DFT results

formula; symmetry; case; functional; remark; result; lab value
GeI4; C2/c; -; HSE06+D3; doubtful; electron effective mass 1.94 mₑ; -
K2SrZn2Se3S; P-1; -; DFT-PBEsol; doubtful: it relaxed to a cell whose proportions differ from the given one's by over 8%; mean atomic volume 26.8 A^3/atom; -
CuNi2Ir3; P3m1; at the lattice parameters of Co3Ni2Cu; DFT-PBEsol; -; electronic density of states near the Fermi level (within about 0.2 eV) 1.048 states/eV per atom; -
C7H5BrSe2; P2_1; -; DFT-r2SCAN; -; calculated Eg 1.26 eV; -
ZrTiVN3; P3m1; -4.5% biaxial strain in the (11-20) plane; SCAN+rVV10; -; calculated Eg 0.00 eV; -
Ag2Te3; Fdd2; shear strain of +1.8% between the [001] and [100] directions; PET-OMAD-S (machine-learned potential); -; "strain energy 0.451 meV/atom; τ 0.279 GPa"; -
Al3GaPd4La2; P-4m2; -3.6% [001] uniaxial strain, lateral dimensions fixed; DFT-HSE06; -; "electronic density of states near the Fermi level (within about 0.2 eV) 0.439 states/eV per atom; stress along the uniaxial loading direction (positive for tension) -5.955 GPa"; -
CsOsBr6; R-3m; at 1 GPa; GAM; -; largest atomic spin magnetic moment 1.954 Bohr magnetons; -
Rh2NiZr; Pmmm; -; DFT-r2SCAN; -; mean atomic volume 14.5 A^3/atom; -
ordered Ga0.5Al0.5Bi; P6_3mc; -; DFT-r2SCAN; doubtful; electronic density of states near the Fermi level (within about 0.2 eV) 0.374 states/eV per atom; -
ZrTe5; Cmcm; uniaxial strain ε = -1.5% along [001]; revPBE0; -; calculated minimum vertical band gap 0.539 eV; unstrained ZrTe5 (Cmcm): band gap = 0.04 eV (255 K, ARPES)
PbFBr; -; sheet, at the lattice parameters of PbFI; DFT-PBEsol; -; E_vac − E_VBM 7.09 eV; -